Q: What does HSE06 give for tetragonal Ba<sub>2</sub>STe (P4/mmm, tetragonal)?
A: The theoretical smallest direct gap is 2.552 eV.

Task: estimate the PBEsol result for hexagonal CaIn<sub>2</sub>Pd<sub>4</sub>Y (P-6m2, hexagonal).
Answer: lowest q = 0 optical phonon frequency ν<sub>opt</sub> (minus sign if imaginary) 57.92 cm⁻¹, phonon contribution to the basal-plane electrical resistivity at 300 K 10.90 micro-ohm cm, phonon-limited resistivity along the c axis at 300 K 24.50 micro-ohm cm, EPC constant λ 0.297 and electron mean free path at 300 K 9.602 nm

Q: What does HISS give for hexagonal NbTi<sub>5</sub> (P6/mmm, hexagonal)?
A: The electronic DOS in a window of about ±0.4 eV centered on the Fermi energy is 0.663 states/eV per atom, the Voigt–Reuss–Hill shear modulus is 77.86 GPa, the VRH-averaged elastic modulus E is 198.0 GPa, the C<sub>11</sub> is 241.5 GPa, the C<sub>12</sub> is 124.4 GPa and the C<sub>13</sub> is 57.98 GPa.

Q: What does r2SCAN give for cubic AlCoMn<sub>2</sub> (F-43m, cubic) (+4.5% shear strain between [110] and [001]) (remark: doubtful: the run may have ended in a false, metastable or unconverged electronic or spin state)?
A: The max. atomic spin moment m<sub>s</sub> is 3.653 μB.

Q: What does r2SCAN give for Sc5Cr (Cmmm) (remark: not the ground state)?
A: The volume per atom is 23.0 Å³ per atom.

Experiment gives O2SrZn (Pnma) a band gap of 3.95 eV (nanostructure, optical absorption edge).
Task: estimate the r²SCAN+D3(BJ) result for rhombohedral O<sub>2</sub>SrZn (R-3m, rhombohedral) (at 3 GPa).
Answer: theoretical band gap 2.92 eV

Task: estimate the AM05 result for tetragonal Ag<sub>2</sub>BaSe<sub>4</sub>Si (I-42m, tetragonal).
Answer: E<sub>f</sub> -0.76 eV/atom

Task: estimate the HSE06 result for cubic AlNiSb (F-43m, cubic).
Answer: electronic DOS in a window of about ±0.2 eV centered on the Fermi energy 0.213 states/eV per atom and ⟨v<sub>F</sub>⟩ 7.930 10⁵ m/s

Q: What does PET-OMAD-S (machine-learned potential) give for tetragonal AsNb (I4<sub>1</sub>md, tetragonal)?
A: The Voigt–Reuss–Hill shear modulus is 75.43 GPa, the VRH-averaged elastic modulus E is 194.7 GPa, the C<sub>11</sub> is 242.3 GPa, the C<sub>12</sub> is 146.4 GPa, the C<sub>13</sub> is 110.3 GPa and the C<sub>33</sub> is 195.9 GPa.

Q: What does LDA give for B2 AlRu?
A: The electronic DOS in a window of about ±0.2 eV centered on the Fermi energy is 0.757 states/eV per atom and the ⟨v<sub>F</sub>⟩ is 5.803 10⁵ m/s.

Task: estimate the MS-B86bl result for hexagonal AuZn<sub>5</sub> (P-62m, hexagonal).
Answer: volume per atom 14.6 Å³ per atom

Q: What does r2SCAN give for tetragonal MgSe<sub>4</sub>SiTl<sub>2</sub> (I-42m, tetragonal)?
A: The CBM effective mass is 0.31 m_e.

In experiments on Fe3Ga (Fm-3m) at ambient pressure, the ordered moment is 2.18 μB (for Fe, 298 K, site D).
Task: estimate the rMS-RPBEl result for D03 Fe<sub>3</sub>Ga (Fm-3m, cubic) (at 2 GPa).
Answer: electronic DOS in a window of about ±0.2 eV centered on the Fermi energy 1.044 states/eV per atom, ⟨v<sub>F</sub>⟩ 2.615 10⁵ m/s, spin polarization ratio near the Fermi energy -57.72 % and max. atomic spin moment m<sub>s</sub> 2.390 μB

Q: What does HSE06+D3(BJ) give for β-oxalic acid (C<sub>2</sub>H<sub>2</sub>O<sub>4</sub>) (at 4 GPa)?
A: The theoretical band gap is 4.95 eV.

When O3SnSr (orthorhombic, Pnma) is measured, the density is 6.56 g/cm³ (powder, X-ray density).
Q: What does PBEsol give for rhombohedral O<sub>3</sub>SnSr (R-3c, rhombohedral)?
A: The density is 6.380 g/cm³, the mean nearest-neighbour (NN) spacing is 2.145 Å, the lattice parameter a is 5.754 Å, the unit cell dimension c is 13.85 Å and the mean bond length between the Sn site and its 6 nearest neighbours is 2.060 Å.

Q: What does LDA give for tetragonal CuW<sub>5</sub> (P4/mmm, tetragonal)?
A: The volume per atom is 14.8 Å³ per atom.

Task: estimate the HSE06+D3 result for CdI2-type NiO<sub>2</sub> (+1.5% shear strain between [11-20] and [0001]).
Answer: lowest q = 0 optical phonon frequency ν<sub>opt</sub> (minus sign if imaginary) 575.1 cm⁻¹

Q: What does PBEsol give for orthorhombic Ag<sub>3</sub>PS<sub>4</sub> (Pmn2<sub>1</sub>, orthorhombic) (-1% biaxial strain in the (100) plane)?
A: The lowest q = 0 optical phonon frequency ν<sub>opt</sub> (minus sign if imaginary) is 26.82 cm⁻¹.

Q: What does r²SCAN+D3(BJ) give for monoclinic HLuOSe (P2<sub>1</sub>/m, monoclinic)?
A: The CBM effective mass is 1.35 m_e.

Q: What does PET-MAD-S 1.6 (machine-learned potential) give for Mo5Sn (P2/m)?
A: The highest Gamma-point phonon wavenumber of the calculated cell is 261.6 cm⁻¹.

Q: What does r2SCAN give for MgHgS2 (Cm)?
A: The hole conductivity effective mass (directional harmonic mean) is 0.482 m_e.

Q: What does PBEsol give for rhombohedral BaP<sub>2</sub>Zr (R-3m, rhombohedral)?
A: The electronic DOS in a window of about ±0.2 eV centered on the Fermi energy is 0.196 states/eV per atom and the ⟨v<sub>F</sub>⟩ is 5.458 10⁵ m/s.

Q: What does r2SCAN give for rhombohedral GaGd<sub>2</sub>Ir<sub>3</sub> (R-3m, rhombohedral)?
A: The magnetic moment is 2.37 Bohr magnetons per atom.

Q: What does rev-vdW-DF2 give for La2Pd2SnAs (P-6m2)?
A: The E<sub>f</sub> is -0.99 eV/atom.